In experiments on RhSn (P213), the volume is 16.92 Å³/atom (diffraction). Calculations on B20 RhSn with HSE06 yield a volume of 16.9 A^3/atom. Calculations on Ca2I6Sn [C2/m] with DD-r²SCANH yield a computed bandgap energy of 3.85 eV. In the lab, GeTe (Fm-3m) shows a volume of 27.16 Å³/atom (diffraction). With HSE06, we obtain for rhombohedral germanium monotelluride a volume of 27.6 A^3/atom. Experimentally, unstrained Ga4O7Sr (C2/c) has a volume of 14.11 Å³/atom (diffraction). Calculations on Ga4O7Sr [C2/c] (under uniaxial strain of -0.8% in the [001] direction) with MACE-MPA-0+D3(BJ) (machine-learned potential) yield a volume of 14.4 A^3/atom. Calculations on InSc2Te2Y [P4mm] ((001)-plane biaxial strain: -0.8%) with r2SCAN (remark: without LO-TO splitting) yield a maximum zone-center phonon frequency (no LO-TO splitting) of 265 cm⁻¹. When BaS3 (P-421m) is measured, the density is 3.94 g/cm³ and a = 6.871, c = 4.168 Å (single crystal, X-ray diffraction). With PBEsol, we obtain for BaS3 (barium trisulfide) [P-421m] a theoretical density of 4.100 g/cm^3, an avg. NN distance rNN of 2.357 Å, an a-axis length of 6.793 Å, a unit cell dimension c of 4.099 Å and a S-site bond distance averaged over the first neighbor shell of 2.663 Å. With rSCAN, we obtain for ordered Mg0.75Zn0.25S0.5Te0.5 [Pmm2] (remark: doubtful: it includes the strain energy of another functional's geometry) an enthalpy of formation of -1.15 eV per atom. With PBEsol+DMFT, we obtain for BaNiO3 [P63mc] (+0.8% uniaxial strain along [1-100]) a maximum long-time d-shell magnetic moment in the paramagnetic phase of 0.046 Bohr magnetons and a maximum instantaneous local moment of a d shell of 1.181 Bohr magnetons. With r²SCAN+rVV10, we obtain for CuO (copper(II) oxide) [Pca21] (in the SnO lattice) an avg. NN distance rNN of 1.808 Å and an average distance from the Cu site to its 3 nearest neighbors of 1.840 Å. With PBEsol, we obtain for Cd2SeTe5Zn4 [Cm] a volume of 28.9 A^3/atom. Calculations on ordered InP0.8Sb0.2 [I-4] with GFN1-xTB (tight binding) yield a second-order elastic constant C44 of 26.53 GPa, a Voigt-Reuss-Hill Poisson ratio ν_VRH of 0.358, a HV (empirical estimate) of 2.999 GPa, a polycrystalline longitudinal elastic wave velocity vl of 4.280 km s⁻¹, a transverse acoustic velocity vT in polycrystalline form of 2.013 km s⁻¹ and a θD from elastic constants of 222.7 K. Calculations on Cl4I2In2KY [P1] with PET-OMAD-S (machine-learned potential) yield a θD from elastic constants of 103.1 K.